First-principles data

r2SCAN meta-GGA run on rhombohedral ordered CdS0.5Se0.5 [#160] (remark: doubtful) finished: static εr = 9.5
PET-OMat-S (machine-learned potential) run on trigonal Ag3Bi2S6Sb [#164] finished: volume = 22.2 Å^3/atom
r2SCAN+D3(BJ) run on monoclinic Bi2In4SeTe8 [#8] finished: mean bond length between the In site and its 6 nearest neighbours = 3.008 Å
AM05 run on Pd4PbSi [Pmmn] (remark: doubtful: it includes the strain energy of another functional's geometry) finished: formation energy per atom = -0.38 eV/atom
vdW-DF-cx run on ordered PbS0.5Se0.5, 2D sheet, +4% uniaxial strain along a shortest lattice vector, other dimensions held (remark: doubtful) finished: electron affinity χ = 3.43 eV
PET-OMat-S (machine-learned potential) run on orthorhombic Ag5I2PS4 [#38] finished: formation energy per atom = -0.21 eV/atom
HSE06 hybrid DFT run on orthorhombic monostrontium ruthenate [#74] finished: maximum site-projected spin moment = 1.177 μ_B [measured: SrRuO3 (perovskite, Pnma): ordered moment = 1.4 μB (for Ru, neutron diffraction)]
rev-vdW-DF2 run on MoSeO6 [Pmn21], on the lattice of MoTeO6 (remark: doubtful) finished: density of states within about 0.4 eV of the Fermi energy = 0.348 states/eV per atom
DFT (PBEsol) run on rhombohedral indium gallium zinc oxide [#160], +2.4% biaxial strain in the (0001) plane (remark: without LO-TO splitting) finished: highest Γ-point phonon frequency = 624 1/cm
DFT (PBE) run on Ru2Si [P-62m], at 5 GPa finished: density of states within about 0.2 eV of the Fermi energy = 0.731 states/eV per atom
PET-OMat-S (machine-learned potential) run on cubic NbO3Sr [#221], at 20 GPa finished: volume = 12.4 Å^3/atom [measured: NbO3Sr (Pnma) at ambient pressure: volume = 13.07 Å³/atom (diffraction)]
PW91 run on trigonal S2SeZn3 [#156] finished: volume = 21.1 Å^3/atom
DFT (PBE) run on zincblende magnesium telluride finished: calculated Eg^dir = 2.332 eV [measured: band gap = 3.6 eV]
PBEsol+D3 run on trigonal ordered AlP0.5Sb0.5 [#156] finished: hole eff. mass (directional harmonic avg.) = 0.265 mₑ
r2SCAN+D3(BJ) run on trigonal ordered W0.5Mo0.5SSe [#164], -0.5% uniaxial strain along [1-100] finished: volume = 19.1 Å^3/atom
DFT (PBEsol) run on KLaTi2O6 [P4/mmm], -2.4% biaxial strain in the (001) plane finished: unit-cell edge length a = 3.793 Å, cell length c = 7.955 Å, crystal density = 5.364 g/cc, ⟨dNN⟩ = 2.076 Å, shortest K–X distance (X in the first shell) = 2.682 Å, longest K bond length in the first coordination shell = 2.868 Å